The (010) face of InGa2AsSb2 in Cm (film 6.5 angstroms in thickness) was studied in DFT (PBEsol) (remark: doubtful: the gap is so narrow that the bands may be crossed or inverted), where its calculated energy band gap equals 0.07 eV.

Within WC, LaCoIr in Imma is found to have a calculated energy band gap of 0.00 eV.

The (010) face of FeNb2O6 (iron(II) niobate) in C2/m (film 5.6 angstroms in thickness) was studied in HSE06 hybrid DFT, where its calculated energy band gap equals 2.43 eV. In experiments on bulk FeNb2O6 (columbite, Pbcn), the optical gap is 2.08 eV (Fe2+ to Nb5+ charge-transfer transition).

A freestanding sheet of OsOF3 in Cmcm (1-layer-thick film) was studied in HSE06+D3(BJ), where its calculated energy band gap equals 0.00 eV.

Within N12-SX, Cd4ZnHgTe6 in P1 is found to have a calculated energy band gap of 1.25 eV.

The (101) face of Nb4GaGe in P4/mcc (film 10.0 angstroms in thickness) was studied in HSE06 hybrid DFT, where its calculated energy band gap equals 0.00 eV.

Within HISS, the (10-10) face of ScCuIn in P-62m (film 12.7 angstroms in thickness) is found to have a calculated energy band gap of 0.00 eV.

The (111) face of cubic magnesium germanide (film 7.4 angstroms in thickness) was studied in PBEsol+D3(BJ), where its calculated energy band gap equals 0.65 eV. Experiment gives bulk Mg2Ge (Fm-3m) a band gap of 0.57 eV (optical indirect gap).

Within HSE06 hybrid DFT, the (100) surface of ZrPd3 in I4/mmm (4.0 Å film) is found to have a calculated energy band gap of 0.00 eV.

Within HSE06 hybrid DFT, BaSr2PbO5 in P-42m is found to have a calculated energy band gap of 1.68 eV.

Within HSE06 hybrid DFT, the (110) surface of ScZr2Bi in Cmcm (8.3 Å film) is found to have a calculated energy band gap of 0.00 eV.

Within TASK, LiO2 (lithium superoxide) in Pbca is found to have a calculated energy band gap of 0.71 eV.

Within HSE06 hybrid DFT, the (110) face of YScIrZn in F-43m (film 7.1 angstroms in thickness) is found to have a calculated energy band gap of 0.00 eV.

NiPS in P2_1/c was studied in HSE12s, where its calculated energy band gap equals 0.00 eV.

The (110) face of MgPtCuIn in F-43m (film 4.5 angstroms in thickness) was studied in HSE06 hybrid DFT, where its calculated energy band gap equals 0.00 eV.

Sc2Bi2Se4TeS in C2/m was studied in B3LYP, where its calculated energy band gap equals 1.85 eV.